Calculated properties

GFN1-xTB (tight binding) run on Ti2Si5C7 (R3m) finished: calculated smallest direct gap = 0.805 eV
PBEsol run on Hf₂ZrGeO₈ (I4̄, No. 82) finished: calculated smallest direct gap = 4.506 eV
HSE06+D3 run on Sc₂H₂FBr₃ (P3m1, No. 156) finished: calculated smallest direct gap = 4.104 eV
r2SCAN+rVV10 run on ordered Hf₀.₇₅Zr₀.₂₅Se₂ (P3̄m1, No. 164) finished: calculated smallest direct gap = 1.393 eV
LDA run on BSe (R-3m), -0.8% biaxial strain in the (0001) plane (remark: doubtful: the cell may not be fully relaxed) finished: calculated smallest direct gap = 2.972 eV
HSE06 run on ordered Rb₃TeSe₀.₅S₀.₅ (P3, No. 143) finished: calculated smallest direct gap = 2.708 eV
HSE06 run on Cs₂KCo₃Se₆ (cesium potassium cobalt selenide) (C2/m, No. 12) finished: calculated smallest direct gap = 1.786 eV
r2SCAN+SOC run on Rb₄Br₂IClF₄ (Amm2, No. 38) finished: calculated smallest direct gap = 2.343 eV
mBEEF run on Ba₃OS₂ (P3̄m1, No. 164), uniaxially strained by +1.6% along [11̄00] finished: calculated smallest direct gap = 2.890 eV
WC run on MgCdZnO₃ (magnesium cadmium zinc oxide) (P3m1, No. 156) finished: calculated smallest direct gap = 0.532 eV
r2SCANh run on ordered Hg₀.₄Cd₀.₆S₀.₄Te₀.₆ (R3m, No. 160) finished: calculated smallest direct gap = 0.165 eV
HSE06 run on MgPb3SnS5 (R3m) finished: calculated smallest direct gap = 0.758 eV, hole mass (harmonic mean over directions) = 0.182 m_e
MS1 run on KTlH₂Br₄ (I422, No. 97), same cell size and shape as KTlH₂Cl₄ finished: calculated smallest direct gap = 3.932 eV
HSE06 run on Ba₂CaRuSe₆ (barium calcium ruthenium selenide) (I4/m, No. 87) (remark: doubtful) finished: calculated smallest direct gap = 1.159 eV
HSE06 run on KGaSnS₄ (potassium gallium tin sulfide) (I4̄, No. 82), +1.5% biaxial strain in (001), no Poisson relaxation finished: calculated smallest direct gap = 3.430 eV; vs measured: unstrained KGaSnS4 (cubic, Pa-3): band gap 2.1 eV
evGW@r2SCAN run on CsH₂I (Pmmn, No. 59), +2.4% (001) biaxial strain finished: calculated smallest direct gap = 7.951 eV
r2SCAN+D3(BJ) run on ordered Mg₀.₅Zn₀.₅O (P3̄m1, No. 164) finished: calculated smallest direct gap = 2.592 eV; vs measured: Mg0.5Zn0.5O (alloy, P63mc): band gap 4.5 eV (film)
HISS run on Cs₂KInBr₄ (cesium potassium indium bromide) (P2/m, No. 10), P = 1.5 GPa finished: calculated smallest direct gap = 4.010 eV
HSE06 run on B₅N₃PAs (Imm2, No. 44), +1.5% (100) biaxial strain finished: calculated smallest direct gap = 1.327 eV
HSE06 run on BiCuSeO (P4/nmm, No. 129) finished: calculated smallest direct gap = 1.418 eV
HISS run on SnGe4SiN8 (R3m) finished: calculated smallest direct gap = 3.445 eV
HSE06 run on ZrS₂ (zirconium sulfide) (P6₃mc, No. 186) finished: calculated smallest direct gap = 2.422 eV
evGW@r2SCAN run on ordered InSe₀.₅S₀.₅ (P2/m, No. 10) finished: calculated smallest direct gap = 2.676 eV
r2SCANh run on Hg5Zn2Te7 (I-4m2) finished: calculated smallest direct gap = 0.430 eV
r2SCAN+D3(BJ) run on AgBSe₂ (Cc, No. 9), P = 8 GPa finished: calculated smallest direct gap = 0.481 eV
r2SCAN run on ordered Ga₀.₂₅Al₀.₇₅N (Pm, No. 6) finished: calculated smallest direct gap = 4.154 eV; vs measured: Ga0.25Al0.75N (alloy, wurtzite, P63mc): band gap 5.25 eV (film, 300 K, deep-UV photoluminescence)
r2SCAN0 run on Mo3S2Se3Te (Cm) finished: calculated smallest direct gap = 2.516 eV
M05-2X run on Rb₂PdH₆ (rubidium palladium hydride) (Fm3̄m, No. 225), uniaxially strained by -1.6% along [110] finished: calculated smallest direct gap = 6.646 eV
r2SCAN0 run on ordered Cd₂PbSe₂.₅Te₀.₅ (P3m1, No. 156), P = 0.5 GPa finished: calculated smallest direct gap = 1.796 eV
HSE06 run on LuC₃O₆H₃ (R3m, No. 160) finished: calculated smallest direct gap = 5.810 eV
HSE06 run on ScAgS₂ (scandium silver sulfide) (P3̄m1, No. 164), same cell size and shape as ScAgSe₂ finished: calculated smallest direct gap = 2.816 eV
r2SCAN+D3(BJ) run on RbLiGeF₆ (P312, No. 149) finished: calculated smallest direct gap = 7.333 eV